Br2 Cs2 I2 Pt1 (space group Pmm2) | HSE | electron effective mass: 0.76 m_e
rock salt scandium mononitride, under biaxial strain of +1.5% in the (110) plane | r²SCAN | volume: 11.6 Å³/atom [experiment: unstrained ScN (Fm-3m): volume 10.94 Å³/atom (diffraction)]
Hf4ZnGeC2 (space group P-6m2) | r²SCAN | density: 11.32 g/cm³ | mean distance to the nearest neighbour: 2.427 Å | lattice constant a: 3.279 Å | lattice constant c: 13.81 Å | mean distance from the Zn site to its 12 nearest neighbours: 3.113 Å
Au2 Cu1 Zn1 (space group I-4m2) | GGA-PBEsol | resistivity times mean free path, ρλ (mean over directions): 8.536 10⁻¹⁶ Ω m² | resistivity times mean free path, ρλ (in the basal plane): 9.248 10⁻¹⁶ Ω m² | resistivity times mean free path, ρλ (along c): 7.398 10⁻¹⁶ Ω m² | Poisson's ratio (Hill average): 0.450
Al1 Au2 Cu2 In1 Ti2 (space group P-4m2) | r²SCAN | density of states within about 0.2 eV of the Fermi level: 0.452 states/eV per atom
Si2CSn (space group Fmm2), -3% biaxial strain in the (010) plane | BEEF-vdW (remark: without LO-TO splitting) | highest zone-center phonon: 685 cm-1
ordered In<sub>0.5</sub>Al<sub>0.5</sub>P (space group P3m1) | r²SCAN | lattice constant a: 4.008 Å | lattice constant c: 6.609 Å | density: 3.680 g/cm³ | mean distance to the nearest neighbour: 2.415 Å | shortest distance from P to its first shell of neighbours: 2.364 Å | longest distance from P to its first shell of neighbours: 2.559 Å
Ag2 Cu1 S4 Sn1 (space group I-4) | DFT-LDA | volume: 20.8 Å³/atom
Ag1 Sc1 Se1 Te1 (space group R-3m), 1.5 GPa | DD-r2SCANH | calculated smallest direct gap: 1.990 eV
Y6MoO12 (space group R-3), -1.5% uniaxial strain along [11-20] | PET-MAD-S 1.6 (machine-learned potential) | volume: 13.4 Å³/atom
O8 Pb2 Ti3 (space group C2/m), +1.5% (010) biaxial strain, out-of-plane dimension fixed | LDA+U | calculated smallest direct gap: 2.375 eV
Ag2 Rb2 Se1 Te1 (space group P-6m2) | r²SCAN | calculated smallest direct gap: 0.260 eV
Br2 I4 Na2 Th1 (space group C2/m) | r²SCAN (remark: doubtful) | hole mass (harmonic mean over directions): 1.778 m_e
LiNbO3-type zinc tin trioxide, [0001] axis strained uniaxially by +2.25% | rigid-ion Morse (force field) | volume: 11.1 Å³/atom
Hf4 S9 Te1 Zr1 (space group P3m1), [11-20] axis strained uniaxially by +1.5% | optB88-vdW | density of states within about 0.4 eV of the Fermi level: 0.188 states/eV per atom | energy relative to the unstrained cell: 1.911 meV/atom | uniaxial stress, positive in tension: 1.836 GPa
As3 Cd1 Ge1 In2 Sb1 (space group Cm), [010] axis strained uniaxially by +1.5% | PBEsol+D3(BJ) (remark: doubtful: the gap is so narrow that the bands may be crossed or inverted) | calculated band gap: 0.05 eV
Co8 Lu1 Yb3 (space group P-4m2) | PBEsol+SOC (remark: 4f moments left out) | magnetic moment: 0.76 μB/atom
LiInSe<sub>2</sub> (LISe) (space group R-3m) | GGA-PBEsol | lowest optical phonon at the zone centre (negative if imaginary): 79.87 cm⁻¹
Cu2 Sn3 (space group P-3m1) | GGA-PBEsol (remark: without LO-TO splitting) | highest zone-center phonon: 167 cm-1
VSnS2Te2 (space group P3m1) | HSE06+D3(BJ) | formation energy: -0.55 eV/atom
Se3 Sn1 Te3 Zr2 (space group P3m1) | rVV10 | lowest optical phonon at the zone centre (negative if imaginary): 12.72 cm⁻¹
As2 Ca1 Li2 Sr1 (space group P-3m1) | GW (G0W0@PBEsol) | calculated smallest direct gap: 2.180 eV
ordered TaSi<sub>0.5</sub>Ge<sub>0.5</sub> (space group Amm2) | LAK (remark: doubtful) | mean Fermi velocity: 5.338 10⁵ m/s
Al2 Pt1 Rh1 (space group Pmmm) | HSE (remark: doubtful: it includes the strain energy of another functional's geometry) | formation energy: -1.22 eV/atom
w-boron monoarsenide | PET-OMAD-S+D3(BJ) (machine-learned potential) | volume: 13.3 Å³/atom [experiment: BAs (F-43m): volume 13.63 Å³/atom (diffraction)]
Al2 Mg2 S2 Se3 (space group P-3m1), -4.5% strain along [1-100], no Poisson relaxation | HSE06+D3 | lowest optical phonon at the zone centre (negative if imaginary): 34.73 cm⁻¹
Co4 P4 S1 Se3 (space group R3) | PBEsol+U | mean electronic relative permittivity: 19.14 | long-wavelength refractive index (mean over directions): 4.375
SnGeS2 (space group Pm) | CAM-B3LYP | calculated band gap: 2.75 eV
As1 P1 Sc2 Se8 (space group C2) | r2SCAN+D3(BJ) | bulk modulus: 33 GPa
ordered Al<sub>0.75</sub>Ga<sub>0.25</sub>O (space group P1) | evGW@r2SCAN | calculated band gap: 4.85 eV
Al2 Co3 V1 (space group P4/mmm), [001] axis strained uniaxially by -2.4% | PET-OMat-S (machine-learned potential) | lowest optical phonon at the zone centre (negative if imaginary): 151.9 cm⁻¹
Ca4 N2 Se1 (space group Cmcm) | GGA-PBEsol | volume: 19.2 Å³/atom